Computed values

2H-CuAlO2 (space group P63/mmc) | GGA-PBEsol | conduction-band effective mass 0.69 m₀
BaMgPH (space group P3m1, no. 156) | PET-OMat-S (machine-learned potential) | B0 39 GPa
InGaAl2N3P (space group R3m), 2 + 2 superlattice | r²SCAN | electronic density of states near the Fermi level (within about 0.4 eV) 0.087 states/eV per atom
lithium niobate-type ZnGeO3 | r2SCANh | median ħω of optical transitions 11.48 eV
Ta2Nb2C3 (tantalum niobium carbide) (space group R-3m, no. 166), 2 + 2 superlattice | r2SCAN+SOC | electronic density of states near the Fermi level (within about 0.4 eV) 0.286 states/eV per atom
Hf3Zr3FeSe2 (hafnium zirconium iron selenide) (space group P31m, no. 157), 2 + 2 superlattice | rVV10 | volume per atom 19.6 A^3/atom
MoPt2-type VNi2 | r²SCAN | B0 235 GPa
Ta (space group Im-3m, no. 229) | HSE06 | volume per atom 18.0 A^3/atom [measured: volume = 18.01 Å³/atom (diffraction)]
Rh2BiSbS2 (space group P21, no. 4), 2 + 2 superlattice | r2SCANh | computed band gap 1.20 eV
MgZnO2 (space group P4/mmm), 1 + 1 superlattice | HSE06 | computed band gap 3.42 eV [measured: Mg0.5Zn0.5O (alloy): band gap = 4.5 eV (film, metastable solid solution)]
Cr2FeGa (space group Immm) | SevenNet-0 (machine-learned potential) | VRH shear modulus G 71.50 GPa | isotropic Young's modulus in the Voigt–Reuss–Hill (VRH) scheme 193.9 GPa | highest Γ-point phonon frequency of the simulation cell 273.5 cm⁻¹ | ν (Hill average) 0.356 | longitudinal acoustic velocity (polycrystalline average) 6.266 km s⁻¹ | aggregate shear-wave velocity VS 2.966 km s⁻¹
Ag2CuNiIn4 intermetallic (space group P-6m2, no. 187), 1 + 1 superlattice | HSE06 | volume per atom 19.1 A^3/atom
cubic CaSiO3 perovskite (space group Pm-3m) | AFQMC | B0 244 GPa [measured: bulk modulus = 246 GPa (perovskite, from high-pressure compression data, K0' = 4, not quenchable)]
C15 TaV2 | PBEsol+DMFT | highest long-lived on-site d-electron moment in the paramagnetic (PM) phase 0.208 Bohr magnetons | largest instantaneous d-electron local moment 1.858 Bohr magnetons | mass enhancement m*/m 1.155
Hg3ZnSe2Te2 (space group P3m1) | MACE-MPA-0+D3(BJ) (machine-learned potential) | volume per atom 30.7 A^3/atom
CdSnN2 (cadmium tin nitride) (space group I-42d, no. 122) | SevenNet-l3i5 (machine-learned potential) | formation energy 0.20 eV atom⁻¹
Sr4Ag4AsPBi2 (space group P3m1), 1 + 1 superlattice | HSE06 | computed band gap 0.00 eV
Mo2Ni3Pt3 intermetallic (space group R-3m, no. 166), 2 + 2 superlattice | GGA-PBEsol | density 14.74 g/cm^3 | mean nearest-neighbour distance 2.526 Å | cell length a 5.424 Å | lattice parameter c 25.29 Å | mean interatomic distance between platinum and its 12 nearest neighbouring atoms 2.724 Å | mean interatomic distance between nickel and its 12 nearest neighbouring atoms 2.619 Å
ScCuSi (scandium copper silicide) (space group Pnma, no. 62) | vdW-DF-cx (remark: doubtful: it includes the strain energy of another functional's geometry) | formation energy -0.69 eV atom⁻¹
Ca2MoSeO8 (space group I-4), 1 + 1 superlattice | r²SCAN | volume per atom 12.7 A^3/atom
A15 V3Ga | MS-B86bl | electronic density of states near the Fermi level (within about 0.4 eV) 1.271 states/eV per atom | DOS spin polarization near EF -13.93 % | max. atomic spin moment ms 0.383 Bohr magnetons
ZrV2C (zirconium vanadium carbide) (space group Cmcm, no. 63) | revTPSS | electronic density of states near the Fermi level (within about 0.4 eV) 0.825 states/eV per atom
Cs2Tl2NiPdSe4 (space group Pmm2), 1 + 1 superlattice | r²SCAN (remark: doubtful) | harmonic mean of the directional hole effective masses 0.960 m₀
wurtzite MgO (space group P63mc, no. 186) | GGA-PBEsol | volume per atom 11.9 A^3/atom [measured: MgO (Fm-3m): volume = 9.35 Å³/atom (300 K, diffraction)]
L21 FeCo2Ge | HISS | volume per atom 11.6 A^3/atom
rock salt PbSe (space group Fm-3m, no. 225) | r2SCAN+rVV10 | volume per atom 28.9 A^3/atom [measured: volume = 28.71 Å³/atom (diffraction)]
SrMgPF (space group P4/nmm, no. 129) | r²SCAN | volume per atom 19.8 A^3/atom
Nb5V5Pd2 (space group Pmma), 2 + 2 superlattice | GGA-PBEsol | formation energy -0.05 eV atom⁻¹
PtAuNiGa intermetallic (space group P4/nmm, no. 129), 1 + 1 superlattice | r²SCAN | computed band gap 0.00 eV
rhombohedral perovskite KNbO3 | MS0 | median ħω of optical transitions 6.505 eV
IrSn4 (space group Ccce) | r²SCAN | volume per atom 23.2 A^3/atom [measured: IrSn4 (I41/acd): volume = 22.66 Å³/atom (diffraction)]
NpGa2 intermetallic (space group P6/mmm, no. 191) | LDA | magnetization M 1.11 μB per atom